Formula	Space group	Case	Theory	Remark	Result	observed
Sr$_5$PbTe$_6$	P$\bar{3}$1m, trigonal	-	DFT (r2SCAN)	-	cell volume per atom 37.8 Å^3/atom	-
MnRu$_4$Sn$_3$	I4/mmm, tetragonal	-	DFT-PBEsol	-	bulk modulus B 206 GPa	-
K2NaTa3O9	P-3m1	-	DD-PBE0	-	computed bandgap energy 3.72 eV	-
W$_3$Si$_5$C$_8$	P3m1, trigonal	-	SevenNet-l3i5 (machine-learned potential)	without LO-TO splitting	top zone-centre optical mode 888 1/cm	-
CoCu	R$\bar{3}$m, rhombohedral	-	MEAM (force field)	-	softest optical mode frequency at q = 0 (negative if unstable) 124.8 1/cm	-
ordered Zr$_{0.75}$Ti$_{0.25}$O$_2$	I$\bar{4}$2m, tetragonal	biaxially strained by -0.8% in the (001) plane	hybrid DFT (HSE06)	-	computed bandgap energy 5.23 eV	-
Hg$_4$Zn$_3$Te$_7$	R3m, rhombohedral	ordered R3m structure with 14% unlike-atom pairs	DFT (r2SCAN)	doubtful: the gap is so narrow that the bands may be crossed or inverted	computed bandgap energy 0.02 eV	-
In$_2$AlP$_3$	C2/m, monoclinic	-	DFT-PBEsol	-	E$_f$ -0.05 eV atom⁻¹	-
Ba$_6$SnO$_8$	Fm$\bar{3}$m, cubic	biaxially strained by -3% in the (001) plane	hybrid DFT (HSE06)	-	cell volume per atom 20.0 Å^3/atom	-
Sc$_4$Sb$_2$Se$_9$	Cm, monoclinic	-	PET-OMAD-S+D3(BJ) (machine-learned potential)	-	cell volume per atom 22.9 Å^3/atom	-
Nb3Ru5Ir4	Pmmm	-	DFT-PBEsol	-	average DOS within approximately ±0.4 eV of the Fermi level 0.818 states/eV per atom; VRH shear modulus G 171.7 GPa; VRH-averaged elastic modulus E 436.8 GPa; ν$_H$ 0.272; polycrystalline P-wave velocity 6.063 km/s; polycrystalline shear wave velocity 3.394 km/s	-
GeBi$_2$S$_2$Te$_2$	Pmm2, orthorhombic	-	DFT (r2SCAN)	-	cell volume per atom 31.1 Å^3/atom	-
InAl11O17	P63/mmc	+1% biaxial strain in the (10-10) plane	DFT (r2SCAN)	-	ε$_s$ 16.1	-
ordered In$_{0.4}$Ga$_{0.6}$As$_{0.6}$Sb$_{0.4}$	R3m, rhombohedral	+0.75% axial strain in the [0001] direction	optPBE-vdW	-	computed bandgap energy 0.00 eV	-
Ti$_2$Rh$_4$Ni$_2$B	I4/mmm, tetragonal	-	DFT-PBEsol	-	computed bandgap energy 0.00 eV	-
ZnInGeN3	Cc	-	PET-OMAD-S (machine-learned potential)	-	cell volume per atom 12.6 Å^3/atom	-
Cs$_2$NaTiCl$_6$	Fm$\bar{3}$m, cubic	at 3 GPa	SOGGA11	doubtful: the average over energy may be far from the value at the Fermi level itself, and can even change the other way	average DOS within approximately ±0.2 eV of the Fermi level 0.817 states/eV per atom	-
RhNiAl	P3m1	-	MS-B86bl	-	average DOS within approximately ±0.2 eV of the Fermi level 0.798 states/eV per atom; spin polarization around the Fermi energy 1.48 %; largest atomic spin magnetic moment 0.863 Bohr magnetons	-
Fe$_2$Cr$_3$Se$_8$	R3m, rhombohedral	-	LAK	-	average DOS within approximately ±0.4 eV of the Fermi level 0.368 states/eV per atom; spin polarization around the Fermi energy 10.28 %; largest atomic spin magnetic moment 3.454 Bohr magnetons	-
TiNiSi-type MnCoSi	-	biaxially strained by +2% in the (001) plane	AM05+SOC	-	average DOS within approximately ±0.4 eV of the Fermi level 0.707 states/eV per atom; largest atomic spin magnetic moment 2.827 Bohr magnetons; largest magnitude of the atomic orbital moment μ$_L$ 0.030 Bohr magnetons	unstrained MnCoSi (Pnma): ordered moment = 2.2 μB (for Mn, roughly, in the non-collinear state)
Zr$_3$GeP	Cmcm, orthorhombic	-	DFT-PBEsol	-	cell volume per atom 19.4 Å^3/atom	-
Y2TaCo2	Immm	-	DFT (r2SCAN)	-	average DOS within approximately ±0.2 eV of the Fermi level 0.860 states/eV per atom	-
YAl$_2$Ga$_6$	P6/mmm, hexagonal	-	optB88-vdW	-	average DOS within approximately ±0.2 eV of the Fermi level 0.426 states/eV per atom	-
MnAu$_5$	Amm2, orthorhombic	-	PBEsol+DMFT	not the ground state	maximum dynamically screened moment of a d shell in the paramagnetic state 3.884 Bohr magnetons; largest instantaneous d-shell magnetic moment 3.966 Bohr magnetons	-
Ni7Pt2	P-31m	-	MACE-MPA-0 (machine-learned potential)	-	single-crystal elastic constant C44 79.75 GPa; ν$_H$ 0.322; polycrystalline P-wave velocity 5.218 km/s; polycrystalline shear wave velocity 2.673 km/s; Debye temperature (elastic) 387.1 K	-
SrCo$_3$B	Imma, orthorhombic	-	HISS	doubtful: it relaxed to a cell whose proportions differ from the given one's by over 8%	net magnetic moment μ 1.02 Bohr magnetons per atom	-
ordered Hf$_{0.5}$Ti$_{0.5}$GeO$_4$	Imm2, orthorhombic	biaxially strained by +0.75% in the (001) plane	hybrid DFT (HSE06)	-	cell volume per atom 10.5 Å^3/atom	-
Ta2Ni2Au	P4/mbm	-	HISS	-	average DOS within approximately ±0.2 eV of the Fermi level 0.620 states/eV per atom	-
TiPt$_2$Se$_6$	C2/m, monoclinic	-	r2SCAN+D3(BJ)	-	computed direct gap E$_g$,dir 0.542 eV	-
Cs2Cd2SbBi	P4mm	-	PET-OMAD-S (machine-learned potential)	without LO-TO splitting	top zone-centre optical mode 129 1/cm	-
C$_6$N$_6$Se$_3$	P2$_1$/m, monoclinic	-	BEEF-vdW	-	computed direct gap E$_g$,dir 0.681 eV	-
CrNi$_2$Ga	P4/mmm, tetragonal	-	MACE-MPA-0 (machine-learned potential)	-	softest optical mode frequency at q = 0 (negative if unstable) 117.3 1/cm	-